How well do first-principles methods describe C7H2NBr3 (P21/m)?

Volume: calculated: r²SCAN+rVV10 16.04 Å³/atom | lab: 16.62 Å³/atom (173 K, diffraction)